First-principles data

## MgSb2O4 (P42/mbc), window: 120 400
r2SCAN results
position of the strongest Raman peak between 120 and 400 cm⁻¹: 299 cm^-1
Raman efficiency of the most intense line between 120 and 400 cm⁻¹: 359.6 10⁻⁹ per cm and steradian
differential Raman cross-section per unit volume summed over all non-LO lines between 120 and 400 cm⁻¹: 854.3 10⁻⁹ per cm and steradian
integrated intensity of the strongest Raman peak between 120 and 400 cm⁻¹ relative to the whole spectrum: 22 %
highest zone-centre vibrational wavenumber excluding the longitudinal-optical (LO) shift: 751 cm^-1

## Mg2TiO4 (P4122), window: 120 400
r2SCAN+rVV10 results
position of the strongest Raman peak between 120 and 400 cm⁻¹: 296 cm^-1
Raman efficiency of the most intense line between 120 and 400 cm⁻¹: 61.6 10⁻⁹ per cm and steradian
differential Raman cross-section per unit volume summed over all non-LO lines between 120 and 400 cm⁻¹: 240.2 10⁻⁹ per cm and steradian
integrated intensity of the strongest Raman peak between 120 and 400 cm⁻¹ relative to the whole spectrum: 13 %
highest zone-centre vibrational wavenumber excluding the longitudinal-optical (LO) shift: 733 cm^-1
experimental value: Mg2TiO4 (alloy, Fd-3m): highest zone-centre phonon 728 cm⁻¹ (Raman spectroscopy)

## SrGa2Br6 (Pnma, #62), window: 120 400
r2SCAN results
position of the strongest Raman peak between 120 and 400 cm⁻¹: 167 cm^-1
Raman efficiency of the most intense line between 120 and 400 cm⁻¹: 474.5 10⁻⁹ per cm and steradian
differential Raman cross-section per unit volume summed over all non-LO lines between 120 and 400 cm⁻¹: 626.5 10⁻⁹ per cm and steradian
integrated intensity of the strongest Raman peak between 120 and 400 cm⁻¹ relative to the whole spectrum: 44 %
highest zone-centre vibrational wavenumber excluding the longitudinal-optical (LO) shift: 319 cm^-1

## K3MoO3(PO4) (C2/m, #12)
r2SCAN results
remark: with a line 97% as strong at 270 cm⁻¹
position of the strongest Raman peak between 120 and 400 cm⁻¹: 362 cm^-1

## Li2TiTeO6 (Pnn2, #34)
r2SCAN+rVV10 results
remark: with a line 98% as strong at 298 cm⁻¹
position of the strongest Raman peak between 120 and 400 cm⁻¹: 253 cm^-1

## alpha-dicesium molybdate (Pnma, #62), window: 120 400
r2SCAN results
position of the strongest Raman peak between 120 and 400 cm⁻¹: 309 cm^-1
Raman efficiency of the most intense line between 120 and 400 cm⁻¹: 38.1 10⁻⁹ per cm and steradian
differential Raman cross-section per unit volume summed over all non-LO lines between 120 and 400 cm⁻¹: 126.6 10⁻⁹ per cm and steradian
integrated intensity of the strongest Raman peak between 120 and 400 cm⁻¹ relative to the whole spectrum: 13 %
highest zone-centre vibrational wavenumber excluding the longitudinal-optical (LO) shift: 906 cm^-1

## cation-ordered rocksalt trilithium niobate
r2SCAN+rVV10 results
remark: with a line 88% as strong at 149 cm⁻¹
position of the strongest Raman peak between 120 and 400 cm⁻¹: 342 cm^-1

## K6BaP8O20 (P-1, #2), window: 120 400
r2SCAN+rVV10 results
position of the strongest Raman peak between 120 and 400 cm⁻¹: 312 cm^-1
Raman efficiency of the most intense line between 120 and 400 cm⁻¹: 21.4 10⁻⁹ per cm and steradian
differential Raman cross-section per unit volume summed over all non-LO lines between 120 and 400 cm⁻¹: 97.9 10⁻⁹ per cm and steradian
integrated intensity of the strongest Raman peak between 120 and 400 cm⁻¹ relative to the whole spectrum: 11 %
highest zone-centre vibrational wavenumber excluding the longitudinal-optical (LO) shift: 1316 cm^-1